Computed values

Compound & Symmetry & Case & Method & Remark & Result & experiment \\
\hline
GaAlNP & P3m1 & (11-20) surface, 8.7 Å film & PBE+D3 & doubtful: it includes the strain energy of another functional's geometry & surface formation energy 0.56 J m-2 & - \\
beta-Y$_{2}$Si$_{2}$O$_{7}$ & C2/m & - & MACE-MPA-0+D3(BJ) (machine-learned potential) & - & mean atomic volume 13.2 Å3/atom & volume = 12.91 Å³/atom (100 K, diffraction) \\
SnPtS$_{2}$Se$_{2}$ & C2/m & - & LDA & doubtful: the gap is so narrow that the bands may be crossed or inverted & computed bandgap energy 0.12 eV & - \\
Hf$_{4}$C$_{3}$N & Cmmm & B at the N position, on 1 of 4 sublattice sites & GGA-PBEsol & - & ΔE$_{sub}$ 3.26 eV & - \\